compound; symmetry; system; measured; functional; remark; result
MgAgAuSn; F-43m; -; -; DFT (PBE); doubtful: it includes the strain energy of another functional's geometry; formation energy per atom -0.12 eV/atom
LaFe3Si2; P6/mmm; magnetic moments reversed on every other (0001) plane; -; PW91; -; magnetization M 0.00 μB/atom
delta-AuSn; P6_3/mmc; -; volume 22.35 Å³/atom (diffraction); DFT (PBE); -; volume 23.9 Å^3/atom
Ge3C; P-4m2; -; -; MACE-MPA-0 (machine-learned potential); doubtful: it relaxed to a cell whose proportions differ from the given one's by over 8%; "elastic modulus C44 45.65 GPa; Poisson's ratio from the Hill-averaged bulk and shear moduli 0.370; estimated Vickers hardness (empirical correlation) 5.654 GPa; longitudinal sound velocity v_l (polycrystalline) 5.638 km/s; transverse elastic wave velocity in the polycrystal 2.559 km/s; Θ_D (elastic) 336.1 K"
K2CaH2Br2; P4/mmm; -; -; SevenNet-0+D3(BJ) (machine-learned potential); without LO-TO splitting; highest optical phonon frequency at Γ 1227 cm-1
ordered SrHf0.5Zr0.5N2; C2/m; [100] axis strained uniaxially by +4.5%; -; HSE06@PBE; -; calculated energy gap 1.15 eV
BaSn2P2; I4/mmm; -; -; PET-MAD-S 1.6 (machine-learned potential); -; formation energy per atom -0.27 eV/atom
Ba3AsPO8; R3m; [0001] axis strained uniaxially by +1.5%; -; PET-OMat-S (machine-learned potential); -; "energy difference ΔE with respect to the unstrained lattice 1.116 meV per atom; applied uniaxial stress (σ > 0 for tension) 1.457 GPa"
SnCdSe2; -; freestanding sheet, +3% uniaxial strain along the shortest lattice vector; -; DFT (r2SCAN); -; resulting in-plane strain in the transverse direction -0.335 %
Ni (nickel); -; magnetic moments reversed on every other (001) plane; Ni (Fm-3m): volume 10.94 Å³/atom (293 K, diffraction); DFT (PBE); -; volume 10.8 Å^3/atom
SrAl2ZrO6; P4/mmm; pressure: 3 GPa; -; SevenNet-0 (machine-learned potential); -; volume 10.2 Å^3/atom
PbSi2CGe2; Cm; -; -; PET-OMAD-S (machine-learned potential); -; incompressibility 75 GPa
Au3NiSn4; P-3m1; -; -; MACE-MPA-0 (machine-learned potential); -; incompressibility 79 GPa
Ti2CdSi; I4/mmm; -; -; PET-OMAD-S (machine-learned potential); -; formation energy per atom -0.32 eV/atom
PbGe2; P-3m1; -; -; PET-OMAD-S (machine-learned potential); -; incompressibility 46 GPa
CoCu; Pm-3m; -; -; EAM (force field); without LO-TO splitting; highest optical phonon frequency at Γ 260 cm-1
Sr2SbNbO6; Pmm2; -; -; DFT (PBE); doubtful; electron effective mass 2.01 m_0
Zr6CN3; R3; (0001)-plane biaxial strain: -1.5%; -; DFT (r2SCAN); -; calculated energy gap 0.00 eV
Na3MgYSe4; P-43m; -; -; DFT (r2SCAN); -; hole effective mass (harmonic mean over directions) 1.280 m_0
RbPt2S3; R-3m; -; -; DFT (PBEsol); -; volume 24.0 Å^3/atom
HfSTe; -; freestanding sheet; -; DFT (PBE); -; vacuum work function 4.91 eV
InSc3Al2N6; Cm; -; -; DFT (PBEsol); -; hole effective mass (harmonic mean over directions) 0.486 m_0
Sr2SnNbO6; P4/mmm; -; -; MACE-MPA-0 (machine-learned potential); -; elastic modulus C44 54.70 GPa
L10 NiPt; P4/mmm; -; Ni0.5Pt0.5 (alloy, Fm-3m): saturation moment per atom 0.22 μB (average moment per atom); DFT (PBEsol); -; magnetization M 0.53 μB/atom
ordered Cd0.5Zn0.5S0.75Se0.25; P3m1; -; -; HSE06@PBE; -; calculated energy gap 2.03 eV
Ga2AlAs3; P3m1; in the unit cell of Ga2AlP3; -; DFT (LDA); -; electron effective mass 0.35 m_0
ordered Sn0.5Si0.5C; P6_3mc; -; -; DFT (PBE); without LO-TO splitting; highest optical phonon frequency at Γ 856 cm-1
Co3VPO8; C2/m; -; -; DFT (r2SCAN); -; magnetization M 0.00 μB/atom
SrCdAsBr; Pmm2; in the unit cell of SrCdAsI; -; DFT (PBEsol); -; calculated lowest direct band-gap energy E_dir 1.327 eV
ordered Sn0.75Ge0.25O2; P2; -; -; LAK; -; volume 11.3 Å^3/atom
bcc cobalt; -; -; saturation moment per atom 1.41 μB (bcc); DFT (PBEsol); -; magnetization M 1.74 μB/atom
hexagonal GeSb4Te7; P-3m1; +1% uniaxial strain along [0001], other dimensions held; GeSb4Te7 (amorphous): optical gap 0.5 eV (film, optical transmission); HSE06@PBE; doubtful: the step to a band edge, which was taken from another method's bands, may not hold here; calculated energy gap 0.34 eV